Simulation summary

trigonal ordered AlP$_{0.875}$As$_{0.125}$ (P3m1, #156) by GFN1-xTB (tight binding) → average volume per atom 21 Å³/atom
tetragonal AlTiSe (P4/nmm, #129) by r2SCAN meta-GGA → average volume per atom 18 Å³/atom
orthorhombic HfTi$_2$N$_3$ (Immm, #71) by r2SCAN+D3(BJ)-ATM → average volume per atom 10 Å³/atom
monoclinic Ta$_4$CN$_3$ (Pm, #6) by MACE-MPA-0 (machine-learned potential) → average volume per atom 12 Å³/atom
tetragonal zirconium germanate (I4$_1$/amd, #141) by DFT (PBEsol) → average volume per atom 12 Å³/atom; vs experimental value: ZrGeO4 (I41/a): volume = 10.41 Å³/atom (diffraction)
rhombohedral CaPbS$_2$ (R$\bar{3}$m, #166) by r2SCAN meta-GGA → average volume per atom 25 Å³/atom
monoclinic BiSbTe$_3$ (P2/m, #10), at a pressure of 0.5 GPa by HSE06+D3(BJ) → average volume per atom 31 Å³/atom
cubic InIrFeHf (F$\bar{4}$3m, #216) by PET-MAD-S 1.6 (machine-learned potential) → average volume per atom 16 Å³/atom
NbMo2CrO6 (R3) by DFT (PBEsol) (remark: doubtful) → average volume per atom 10 Å³/atom
orthorhombic SnMg$_4$Te$_5$ (Immm, #71) by HSE06 hybrid DFT → average volume per atom 27 Å³/atom
orthorhombic MoHfGe (Pnma, #62), +1% axial strain in the [010] direction by r2SCAN+D3(BJ) → average volume per atom 17 Å³/atom
triclinic InMnAgTe$_3$ (P1, #1) by HSE06 hybrid DFT → average volume per atom 34 Å³/atom
triclinic LuRb$_3$Br$_4$Cl$_2$ (P$\bar{1}$, #2) by MS1 → average volume per atom 39 Å³/atom
tetragonal NiAuP (P4/nmm, #129) by vdW-DF3-opt1 → average volume per atom 14 Å³/atom
rhombohedral ordered Mg$_{0.2}$Zn$_{0.8}$S$_{0.6}$Se$_{0.4}$ (R3m, #160), +3.6% axial strain in the [1$\bar{1}$00] direction by DFT (PBEsol) → average volume per atom 21 Å³/atom
trigonal TlSiS$_3$ (P$\bar{3}$1m, #162), biaxial ε$_∥$ = +0.5%, (0001) plane by vdW-DF3-opt1 → average volume per atom 22 Å³/atom
CaMn2As2 (P-3m1) by r2SCAN meta-GGA (remark: not the ground state) → average volume per atom 22 Å³/atom
RbK2LaBr6 (R3), -0.5% biaxial strain in the (0001) plane by DFT (PBEsol) → average volume per atom 40 Å³/atom
B2Ga4As3Sb3 (P3m1) by r2SCAN meta-GGA → average volume per atom 23 Å³/atom
rutile hafnium oxide by DFT (PBEsol) → average volume per atom 12 Å³/atom; vs experimental value: HfO2 (P21/c): volume = 11.53 Å³/atom (diffraction)
ZnSiO3 (R3c) by r2SCAN meta-GGA → average volume per atom 8 Å³/atom; vs experimental value: ZnSiO3 (C2/c): volume = 11.05 Å³/atom (diffraction)
orthorhombic Mo$_3$Ge$_4$Si$_2$ (C222, #21) by PET-MAD-S 1.6 (machine-learned potential) → average volume per atom 14 Å³/atom
rhombohedral β-CuCNS by PET-OMAD-S (machine-learned potential) → average volume per atom 17 Å³/atom; vs experimental value: CuCNS (Pbca): volume = 16.53 Å³/atom (diffraction)
tetragonal SnGaAlMgAs$_4$ (I$\bar{4}$, #82) by HISS → average volume per atom 25 Å³/atom
orthorhombic GaZn$_2$AgSr (Imm2, #44) by r2SCAN meta-GGA → average volume per atom 21 Å³/atom
orthorhombic ordered Sc$_{0.4}$In$_{0.6}$N (Imm2, #44) by DFT (PBEsol) → average volume per atom 15 Å³/atom
orthorhombic Al$_3$La$_2$Si (Pmm2, #25) by HISS → average volume per atom 24 Å³/atom
monoclinic SnZnCu$_2$SeTe$_3$ (Cm, #8), biaxial ε$_∥$ = +1%, (001) plane by PET-OMat-S (machine-learned potential) → average volume per atom 28 Å³/atom
tetragonal NiPd$_2$Sc$_3$ (P4/mmm, #123), -2% axial strain in the [110] direction by DFT-LDA → average volume per atom 16 Å³/atom
tetragonal B$_2$PAs (P$\bar{4}$m2, #115) by optB86b-vdW → average volume per atom 13 Å³/atom
tetragonal AgSrF$_4$ (I4/mcm, #140) by r2SCAN meta-GGA → average volume per atom 15 Å³/atom
tetragonal Pd$_6$YSi (P4/mmm, #123) by AM05 → average volume per atom 15 Å³/atom